PBEsol gives AsCdCs2K2P (R-3m) (R-3m atomic arrangement with 100% mixed pairs) an average volume per atom of 40.8 Å³/atom.
PBEsol predicts that CrZn3Se4 (P-43m) (spins ferromagnetic) has an average volume per atom of 22.3 Å³/atom.
HSE06 predicts that TiNbCo5Pt (Pmm2) has an average volume per atom of 11.9 Å³/atom.
EAM (force field) gives AlCu (P-6m2) an average volume per atom of 15.0 Å³/atom. Experimentally, AlCu (C2/m) has a volume of 14.03 Å³/atom (diffraction).
PET-OMat-S (machine-learned potential) gives AgAl4CoNiPt (Pmmm) an average volume per atom of 13.6 Å³/atom.
r2SCAN gives BaSiZn (P63/mmc) an average volume per atom of 26.9 Å³/atom. Experimentally, BaSiZn (P63/mmc) has a volume of 26.90 Å³/atom (diffraction).
HSE06 gives PtSTe (F-43m) an average volume per atom of 25.0 Å³/atom.
HSE06 predicts that AlGaSe2 (I4/mcm) has an average volume per atom of 23.7 Å³/atom.
PET-MAD-S 1.6+D3(BJ) (machine-learned potential) predicts that O4Ru (C2/c) ((001)-plane biaxial strain: +2%) has an average volume per atom of 15.5 Å³/atom.
LDA predicts that Pt2ZnPb2 (P-3m1) has an average volume per atom of 20.9 Å³/atom.
PBEsol gives CoCuRuTi3 (I4/mmm) ((001)-plane biaxial strain: +0.75%) an average volume per atom of 13.7 Å³/atom.
rVV10 predicts that C4N5Se3 (P-1) (pressure: 4.5 GPa) has an average volume per atom of 12.7 Å³/atom.